Simulation summary

V2MnSn5Si (C2)
functional: PBEsol+DMFT
largest local d moment surviving at long times in the paramagnet: 2.055 μ_B
highest instantaneous on-site magnetic moment of the d electrons: 2.751 μ_B

Hf2S3Se, sheet
functional: HSE06 hybrid DFT
electron affinity: 5.0 eV

Ti4Mo2Ge5 (C2/c)
functional: DFT (PBEsol)
D(E) averaged from about 0.4 eV below to about 0.4 eV above E_F: 0.619 states/eV per atom

(010) SrPtCuAl5 surface (Imm2), d_slab = 10.9 Å
functional: r2SCAN+D3(BJ)-ATM+SOC
remark: doubtful: it includes the strain energy of another functional's geometry
surface energy σ: 1.5 J/m²

BaIn2Te4 (P4/nbm), neutral indium vacancy (VIn) (site 1 of 2), 28-atom host supercell, chemical potentials taken from the elemental phases
functional: HSE06 hybrid DFT
remark: doubtful: it includes the strain energy of another functional's geometry
formation energy E_f: 3.3 eV

lanarkite-type Pb2MoO5, fluorine substituting for oxygen (FO) (site 3 of 4), 1/20 substitution
functional: DFT (PBEsol)
net spin magnetic moment per cell: 1 μ_B

(001) YZr2Ga surface (Cmcm), d_slab = 8.3 Å
functional: rMS-RPBEl
remark: doubtful: it includes the strain energy of another functional's geometry
surface energy σ: 1.4 J/m²

Ga3PAs2 (Cmc21), (010) surface, 10.2 Å film
functional: optB88-vdW
valence band maximum below the vacuum level: 4.9 eV

(10-10) RhZn2Al6 surface (P-62m), d_slab = 18.4 Å
functional: DFT (PBEsol)
work function: 4.5 eV

Ta2C (P-31m)
functional: r2SCAN meta-GGA
volume: 14 Å3/atom
experiment: Ta2C (P-3m1): volume = 13.77 Å³/atom (293 K, diffraction)

Sc4TeSe3 (Pmmm), neutral selenium vacancy (VSe) (site 1 of 2), 32 atoms per supercell
functional: HSE06 hybrid DFT
D(E) averaged from about 0.4 eV below to about 0.4 eV above E_F: 0.525 states/eV per atom

(10-10) La2Cu3Ga6 surface (P-62m), d_slab = 19.7 Å
functional: r2SCAN meta-GGA
remark: doubtful: the cells may differ in a second way, such as a distortion that only some of them made, so their differences needn't come from the stated change
work function: 3.6 eV